Computed values

| Compound | Method | Remark | Calculated Eg^dir [eV] | experiment |
|---|---|---|---|---|
| perovskite holmium scandium oxide | HSE06 | 4f levels left out | 6.40 | HoScO3 (Pnma): band gap 5.95 eV (film, ellipsometry) |